Simulation summary

Task: estimate the hybrid DFT (HSE06) result for HfFe4Pd (F-43m).
Answer: bulk modulus 145 GPa

Task: estimate the HSE06+D3(BJ) result for 4H-SnS2 (+3.38% shear strain between [1-100] and [0001]).
Answer: calculated VBM–CBM gap 2.2 eV
When unstrained SnS2 (4-layer polytype, P63mc) is measured, the band gap is 2.22 eV (optical absorption).

Q: What does hybrid DFT (HSE06) give for Ba2Tl2O5 (Ima2) (-1.2% biaxial strain in the (001) plane)?
A: The mean atomic volume is 18 Å³ per atom.
As measured, unstrained Ba2Tl2O5 (Pnma) has a volume of 18.17 Å³/atom (diffraction).

Q: What does GW (G₀W₀@PBE) give for In2GaP3 (P3m1)?
A: The calculated VBM–CBM gap is 1.1 eV.